Simulation summary

## rocksalt ytterbium arsenide
DFT-LDA results
magnetic moment: 0.00 μ_B/atom

## bismuth oxyselenide (I4/mmm), geometry optimized at the r²SCAN-D4 level
r²SCAN results
high-frequency relative permittivity: 10.9
experimental value: electronic permittivity 13.3 (single crystal, in the basal plane, infrared reflectivity fit)

## inverse spinel cobalt gallate (Imma)
optB86b-vdW results
calculated electronic band gap: 0.00 eV
experimental value: CoGa2O4 (spinel, Fd-3m): band gap 3.55 eV

## α-zinc molybdate
PBE0 results
enthalpy of formation: -1.85 eV/atom
experimental value: formation enthalpy -1139.7 kJ/mol

## full-Heusler GaNbNi2
GGA-PBE results
volume: 13.4 Å³ per atom

## zincblende mercury selenide
LAK results
sound velocity, longitudinal: 2.88 km s⁻¹
transverse elastic wave velocity: 1.35 km s⁻¹
Θ_D: 141 K
experimental value: Debye temperature 151 K

## nickel sulfate (Cmcm)
GGA-PBEsol results
enthalpy of formation: -1.18 eV/atom
experimental value: formation enthalpy -872.9 kJ/mol (298.15 K)

## Mn3Ta2O8 (I41/a)
DFT-LDA results
spin magnetic moment of Mn: 3.91 μB

## rocksalt cadmium oxide
rVV10 results
remark: without LO-TO splitting
highest-frequency Γ mode without LO–TO splitting: 239 cm^-1
experimental value: highest zone-centre phonon 262 cm⁻¹ (rocksalt, infrared measurements)

## alpha-germanium telluride (R3m)
rev-vdW-DF2 results
a: 4.211 Å
unit-cell parameter c: 10.776 Å
experimental value: a = 4.17, c = 10.66 Å (rhombohedral)

## half-Heusler MnNiSb (F-43m)
r2SCAN, corrected for spin-orbit coupling results
enthalpy of formation: -0.38 eV/atom

## iridium(III) sulfide (Pbcn)
GGA-PBE results
a: 8.532 Å
b lattice parameter: 6.060 Å
unit-cell parameter c: 6.191 Å